Formula  Space group  Case  Functional  Remark  V/N [Å³/atom]  experiment
Gd3NCl6  P-1  -  PBE+U  -  25.2  -
ordered Cd0.2Zn0.8S  I-4m2  -  MACE-MPA-0 (machine-learned potential)  -  21.3  -
TaNb2VO10  Pm  at 3 GPa  DFT (r2SCAN)  -  12.6  -
Sn2GePb  I212121  -  PET-OMat-S (machine-learned potential)  -  35.1  -
TaSi5Ge6  C2  -  DFT (r2SCAN)  -  22.2  -
PbMgSeTe  P3m1  at 3 GPa  DFT (PBEsol)  -  31.5  -
ZnSiN2  R-3m  -  DFT (PBEsol)  -  8.5  -
Si2SbAsTe5  P3m1  P3m1 atomic arrangement with 30% mixed pairs  rev-vdW-DF2  -  27.8  -
chalcopyrite-type zinc germanium phosphide  -  uniaxial strain ε = +1.5% along [001]  DFT (PBEsol)  -  19.8  unstrained ZnGeP2 (I-42d): volume = 20.05 Å³/atom (diffraction)
CdMnSSe  R3m  -1% (0001) biaxial strain  SevenNet-0 (machine-learned potential)  -  20.5  -
molybdenum (Mo)  Im-3m  -  SevenNet-l3i5 (machine-learned potential)  -  15.9  volume = 15.58 Å³/atom (diffraction)
Ni6MnS8  Fm-3m  -  DFT (PBE)  -  14.2  -
PbSbAsO6  P312  -  DFT (LDA)  -  13.3  -
Fe2GaO4  Imma  -  MACE-MPA-0 (machine-learned potential)  -  11.3  -
ordered In0.5Ga0.5Sb0.5As0.5  P3m1  -  DFT (LDA)  -  28.1  -
LiCdO2  R-3m  -  DFT (PBEsol)  -  10.7  -
Ti2VMoN4  Cm  -  PET-MAD-S 1.6 (machine-learned potential)  -  9.4  -
ordered In0.5Ga0.5P0.5Sb0.5  Pm  -1.5% (001) biaxial strain  DFT (PBE)  -  27.6  -
Pb2BiTaO6  Fm-3m  -  DFT (PBE)  -  15.8  -
Cd4HgZnS6  Cm  at 4 GPa  SevenNet-0 (machine-learned potential)  -  23.8  -
Cd2HgSe3  I-4m2  -  Stillinger-Weber (force field)  -  27.8  -
Hg7SeSTe5  Cm  +1.5% (001) biaxial strain  DFT (LDA)  -  31.9  -
Co9S8  Fm-3m  +1% biaxial strain in the (001) plane  DFT (PBEsol)  -  13.4  unstrained Co9S8 (Fm-3m): volume = 14.39 Å³/atom (diffraction)
FePt  Pm-3m  -  DFT (LDA)  not the ground state  13.3  FePt (P4/mmm): volume = 13.70 Å³/atom (diffraction)